Simulation summary

| Formula | Space group | Case | Theory | Result | experiment |
|---|---|---|---|---|---|
| MnZnGe | F-43m, cubic | - | r²SCAN | density 6.24 g/cm^3; energy relative to the most stable decomposition products 164 meV/atom; crystal binding energy relative to isolated atoms 2.81 eV atom⁻¹; DOS at EF 0.26 per eV per atom | - |
| AlSI | Pca2_1, orthorhombic | - | the RPA on formation and cohesion (on r2SCAN's orbitals) | cohesive energy in the random-phase approximation 3.51 eV atom⁻¹; formation energy in the random phase approximation -1.14 eV atom⁻¹ | - |
| K5Sc3F14 | P4/mnc | - | diffusion Monte Carlo on cohesion (with LDA's fixed nodes) | DMC cohesive energy 4.99 eV atom⁻¹ | - |
| BaAg2Se2 | P-3m1, trigonal | - | r2SCAN+rVV10 | density 6.48 g/cm^3; energy relative to the most stable decomposition products 18 meV/atom; crystal binding energy relative to isolated atoms 3.82 eV atom⁻¹ | - |
| half-Heusler ScAuSn | - | - | r²SCAN | volume 22.5 Å^3/atom | volume 22.04 Å³/atom (diffraction) |
| ScHBr2 | Immm, orthorhombic | - | r²SCAN | density 3.42 g/cm^3; energy relative to the most stable decomposition products 98 meV/atom; crystal binding energy relative to isolated atoms 3.67 eV atom⁻¹ | - |
| Ho4PdGa12 | Im-3m | (100) surface | r²SCAN | surface energy 1.23 J/m² | - |
| SrV2O5 | Pmmn, orthorhombic | transition: Néel | HSE06 fit to orders | θCW (HSE06, fit to magnetic configurations) -48 K | - |
| K2ZrGe2O7 | C2/c, monoclinic | - | r²SCAN | formation energy per atom -2.42 eV atom⁻¹ | - |
| Fe3GaAl2 | Pmmm | (103) surface | r²SCAN | surface energy 1.93 J/m² | - |
| LiTeO2Br | P21/m | - | r²SCAN | density 4.68 g/cm^3; energy relative to the most stable decomposition products -7 meV/atom; crystal binding energy relative to isolated atoms 3.52 eV atom⁻¹ | - |
| C14 Laves phase ScTc2 | P6_3/mmc, hexagonal | (10-11) face | r²SCAN | work function Φ 3.41 eV | - |
| Sc6Co2Ge | P-62m | double counting: fixed, bands: pbesol, kelvin: 600 | PBEsol+DMFT at 600 K with a fixed double counting, paramagnetic | DMFT gap in the paramagnetic phase 0.0 eV; DMFT quasiparticle mass enhancement m*/mb 1.20; γ_DMFT per f.u. 43.0 mJ/(mol K²); largest PM-state long-lived site magnetic moment along one axis calculated with DMFT 0.30 μ_B; maximum instantaneous local moment along a single axis (DMFT) 1.48 μ_B | - |
| Ta2ReOs | Fm-3m, cubic | - | r²SCAN | formation energy per atom -0.43 eV atom⁻¹ | - |
| LiAl5S8 | P-42m, tetragonal | - | r²SCAN | total magnetic moment per atom 0.00 μB/atom | - |
| 9R-BaMnO3 | R-3m | - | r2SCAN+U | density 6.15 g/cm^3; energy relative to the most stable decomposition products -27 meV/atom | BaMnO3 (β, hexagonal, P63/mmc): density 6.11 g/cm³ (X-ray density) |